breithauptite (NiSb) (space group P63/mmc, #194)
functional: PET-OMat-S (machine-learned potential)
enthalpy of formation: -0.3 eV atom⁻¹
measured: formation enthalpy -70.61 kJ/mol (powder, 298 K, high-temperature direct synthesis calorimetry)

C, 2D sheet
functional: HSE03
calculated E_LUMO − E_HOMO: 0.000 eV

CaAlBSnO6 (space group R3, #146)
functional: PBEsol
enthalpy of formation: -2.5 eV atom⁻¹

WTaS3Se (space group C2/m, #12), 2D sheet, 1 monolayer
functional: rev-vdW-DF2
remark: doubtful
workfunction: 5.7 eV